Mn2SBr2 in Cmcm, orthorhombic / r²SCAN+rVV10 / V/N: 25.9 Å³/atom
LaO2 in Cmcm, orthorhombic / r²SCAN / V/N: 14.1 Å³/atom
BiSbS in C2/m / r²SCAN / V/N: 29.3 Å³/atom
K2MgGeTe4 in I-42m, tetragonal / r²SCAN / V/N: 33.7 Å³/atom
MgFeRuSi in F-43m, cubic / r²SCAN / V/N: 12.8 Å³/atom
Cu2NbO4F in P2_1/c, monoclinic / r²SCAN / V/N: 11.8 Å³/atom
calcium dicarbide in I4/mmm, tetragonal / r²SCAN / V/N: 15.9 Å³/atom; vs experimental value: CaC2 (P-1): volume = 16.32 Å³/atom (diffraction)
niobium monophosphide in P-6m2, hexagonal, ISPIN = 1 / r²SCAN+rVV10 / V/N: 15.9 Å³/atom
Ga6Se in P2_1/c, monoclinic / r²SCAN / V/N: 21.3 Å³/atom
PdV4O9 in P4/n / r²SCAN+U / V/N: 11.7 Å³/atom
Mo3CoP4 in P-6m2, hexagonal / r²SCAN+rVV10 / V/N: 13.6 Å³/atom
ThTi6N2 in P1, triclinic / r²SCAN / V/N: 15.5 Å³/atom
TiMo4Ga2 in Pmmm, orthorhombic / r²SCAN / V/N: 15.2 Å³/atom
MnIrB in Amm2, orthorhombic / r²SCAN / V/N: 11.5 Å³/atom
MgPdC in C2/m / r²SCAN / V/N: 13.7 Å³/atom
Na3MoO4F in Pnma, orthorhombic / r²SCAN+rVV10 / V/N: 14.4 Å³/atom
NbO(AsO4) in P4/n / r²SCAN / V/N: 12.6 Å³/atom
WSi2O7 in C2 / r²SCAN+rVV10 / V/N: 12.7 Å³/atom
Hf2NbIn in P4/mmm, tetragonal / r²SCAN / V/N: 20.8 Å³/atom
Cs4Ag2TiWS8 in C2, monoclinic / HSE / V/N: 33.1 Å³/atom
Fe3CoAs4 in P2_1/m, monoclinic / r²SCAN / V/N: 13.7 Å³/atom
BaNi2SiO6 in P-6c2 / r²SCAN+U / V/N: 12.5 Å³/atom
CaZn3S4 in P6_3/mmc, hexagonal / r²SCAN / V/N: 17.8 Å³/atom
RePdP2 in C2/m / r²SCAN+rVV10 / V/N: 15.6 Å³/atom
Fe3Ni3Sb4 in C2/m, monoclinic / r²SCAN+rVV10 / V/N: 16.5 Å³/atom
Ni3SiO5 in P2_1/m, monoclinic / r²SCAN+U / V/N: 11.0 Å³/atom
Ni2Sb2Te5 in P1, triclinic / r²SCAN+rVV10 / V/N: 27.1 Å³/atom
Be3Sb2P4 in P2_1, monoclinic / r²SCAN+rVV10 / V/N: 19.2 Å³/atom
NbP2Se7 in Pbam, orthorhombic / r²SCAN+rVV10 / V/N: 26.3 Å³/atom
InGaSb4 in P3m1 / r²SCAN+rVV10 / V/N: 31.1 Å³/atom
Zr3Se7 in C2/m, monoclinic / r²SCAN+rVV10 / V/N: 26.1 Å³/atom
FeCoGe2 in C2/m, monoclinic / r²SCAN / V/N: 13.5 Å³/atom